First-principles data

## Al$_3$Ca$_3$Pd$_2$ (Pnma)
DFT (r2SCAN) results
volume: 23 Å³ per atom

## Rh$_2$Ti$_2$Zn$_3$ (C2/m)
DFT (r2SCAN) results
volume: 15 Å³ per atom

## Nb$_2$Ta$_5$Ti$_5$ (P-1)
DFT (r2SCAN) results
volume: 18 Å³ per atom

## CdPb2O2At2 (C2/m)
r2SCAN+rVV10 results
volume: 26 Å³ per atom

## ZnBeS2 (Cm)
DFT (r2SCAN) results
volume: 17 Å³ per atom

## ordered Hg$_{0.2}$Cd$_{0.8}$Se (P3m1)
r2SCAN+rVV10 results
volume: 29 Å³ per atom

## Hg$_2$P$_2$Se$_6$ (C2/c)
r2SCAN+rVV10 results
volume: 25 Å³ per atom
experiment: volume 25.06 Å³/atom (diffraction)

## PuSc$_2$Te$_6$Tl$_3$ (C2/m)
r2SCAN+rVV10 results
volume: 33 Å³ per atom

## FeGa$_8$Lu$_2$ (P4/mmm)
DFT (r2SCAN) results
volume: 17 Å³ per atom

## F$_9$Hg$_2$PbRb$_3$ (P-3m1)
DFT (r2SCAN) results
volume: 20 Å³ per atom

## CrF$_6$KMn (P-31c)
r2SCAN+U results
volume: 16 Å³ per atom

## CrK$_2$Np$_2$Se$_6$ (C2/m)
r2SCAN+rVV10 results
volume: 30 Å³ per atom

## InMg$_6$Zn (P4/mmm)
DFT (r2SCAN) results
volume: 21 Å³ per atom

## C15H20O3 (P21)
r2SCAN+rVV10 results
volume: 8 Å³ per atom

## CoY$_2$Zn (Amm2)
DFT (r2SCAN) results
volume: 22 Å³ per atom

## C$_9$H$_{11}$ClN$_6$O$_2$ (P2$_1$)
r2SCAN+rVV10 results
volume: 10 Å³ per atom